r²SCAN predicts that AgScTe4V2 (No. 160) has a site magnetic moment (max.) of 2.59 μB, a magnetic polarization J of 0.00 T and a magnetic energy difference ΔE = E_other − E_FM (lowest-energy other order) of -79 meV per magnetic atom. r2SCAN+U gives Ni15O24Ti4 (No. 164) a site magnetic moment (max.) of 1.69 μB, a magnetic polarization J of 0.43 T and a magnetic energy difference ΔE = E_other − E_FM (lowest-energy other order) of -45 meV per magnetic atom. LAK gives scheelite-type yttrium chromate(V) (remark: the magnetic order is undecided) a site magnetic moment (max.) of 0.81 μB, a magnetic polarization J of 0.00 T and a magnetic energy difference ΔE = E_other − E_FM (lowest-energy other order) of -1 meV per magnetic atom. r²SCAN predicts that InNi4O8 (No. 166) (remark: the magnetic order is undecided) has a site magnetic moment (max.) of 1.63 μB, a magnetic polarization J of 0.00 T and an absolute spin polarisation at the Fermi level of 0.00 %. r2SCAN+U gives infinite-layer LaNiO2 a site magnetic moment (max.) of 1.07 μB, a magnetic polarization J of 0.00 T, an absolute spin polarisation at the Fermi level of 0.00 % and a magnetic energy difference ΔE = E_other − E_FM (lowest-energy other order) of -50 meV per magnetic atom. r²SCAN gives Fe2CoIr (P4/mmm) a site magnetic moment (max.) of 3.25 μB, a magnetic polarization J of 2.12 T, an absolute spin polarisation at the Fermi level of 63 % and a magnetic energy difference ΔE = E_other − E_FM (lowest-energy other order) of 21 meV per magnetic atom. r2SCAN+U gives Mo2O7Si2 (No. 162) a site magnetic moment (max.) of 1.63 μB, a magnetic polarization J of 0.00 T and a magnetic energy difference ΔE = E_other − E_FM (lowest-energy other order) of -547 meV per magnetic atom. r²SCAN gives CrF6MgV (No. 31) a site magnetic moment (max.) of 3.13 μB, a magnetic polarization J of 0.00 T and a magnetic energy difference ΔE = E_other − E_FM (lowest-energy other order) of -22 meV per magnetic atom. Experiment gives CuF2 (P21/c) an ordered moment of 0.75 μB (for Cu, at 1.9 K, by neutron diffraction, on a powder). r²SCAN predicts that rutile copper(II) fluoride (No. 136) has a site magnetic moment (max.) of 0.78 μB, a magnetic polarization J of 0.32 T and a magnetic energy difference ΔE = E_other − E_FM (lowest-energy other order) of 11 meV per magnetic atom. r2SCAN+U predicts that MnO6PbSrU (No. 7) (remark: the magnetic order is undecided) has a site magnetic moment (max.) of 4.20 μB, a magnetic polarization J of 0.41 T and a magnetic energy difference ΔE = E_other − E_FM (lowest-energy other order) of 0.0 meV per magnetic atom. r²SCAN predicts that MnPd7 (No. 187) has a site magnetic moment (max.) of 4.25 μB, a magnetic polarization J of 0.63 T, an absolute spin polarisation at the Fermi level of 70 % and a magnetic energy difference ΔE = E_other − E_FM (lowest-energy other order) of 42.3 meV per magnetic atom. r2SCAN+U predicts that CuO5Pd4 (No. 15) has a site magnetic moment (max.) of 0.63 μB, a magnetic polarization J of 0.00 T and a magnetic energy difference ΔE = E_other − E_FM (lowest-energy other order) of -21.3 meV per magnetic atom.